Q: What does DFT-PBE give for ordered AlP₀.₅As₀.₅ (space group P4̄m2, #115) (remark: without LO-TO splitting)?
A: The highest phonon wavenumber at q = 0 (without LO–TO splitting) is 403 1/cm.

Q: What does DFT-PBE give for MnS (manganous sulfide) (space group I4̄m2, #119) (-1% biaxial strain parallel to (001))?
A: The net magnetic moment μ is 0.0 μB per atom.

Q: What does PET-OMat-S (machine-learned potential) give for B3N2Sb (space group P-6m2) (remark: doubtful: it includes the strain energy of another functional's geometry)?
A: The ΔHf is 0.2 eV per atom.

Measurements on unstrained NiTiO3 (R-3) find a saturation moment per atom of 0.446 μB (in a saturating field, 1.5 K, pulsed-field magnetisation).
Q: What does DFT-PBE give for ilmenite NiTiO3 (space group R-3) (+2.4% uniaxial strain along [1-100])?
A: The net magnetic moment μ is 0.4 μB per atom.

Q: What does LAK give for Sr₂OF₂ (space group Cmmm, #65) (remark: doubtful: it includes the strain energy of another functional's geometry)?
A: The ΔHf is -3.5 eV per atom.

Task: estimate the PET-OMat-S (machine-learned potential) result for Ti₂SiCN₂ (space group P3m1, #156).
Answer: lowest optical phonon frequency at Γ (imaginary shown as negative) 86.92 1/cm

Task: estimate the vdW-DF result for beta-plumbous fluoride (+1.2% biaxial strain parallel to (001)).
Answer: energy relative to the unstrained structure 1.740 meV atom⁻¹ and ⟨σ∥⟩ (tension positive) 1.131 GPa

Q: What does PET-MAD-S 1.6 (machine-learned potential) give for La₂F₃Br₃ (space group P6̄, #174)?
A: The volume per atom is 22 Å³/atom.

Task: estimate the DFT-PBEsol result for Pb2GeSiO8 (space group Cmm2) (+1% biaxial strain in the (010) plane).
Answer: d_max from Ge to its first coordination shell 2.007 Å and lattice strain perpendicular to the (010) planes -0.389 %

Q: What does HSE06@PBE give for ordered Cd₀.₂₅Mg₀.₂₅Zn₀.₅Se (space group P4̄2m, #111) (+2.4% biaxial strain parallel to (110))?
A: The calculated minimum direct energy gap is 1.827 eV.

Task: estimate the r²SCAN+D3(BJ) result for CdSiN₂ (space group P6̄m2, #187).
Answer: ΔHf 0.6 eV per atom

Q: What does DFT (LDA) give for CdMnAsCl (space group P-6m2)?
A: The highest spin magnetic moment among all atomic sites is 4.801 μB.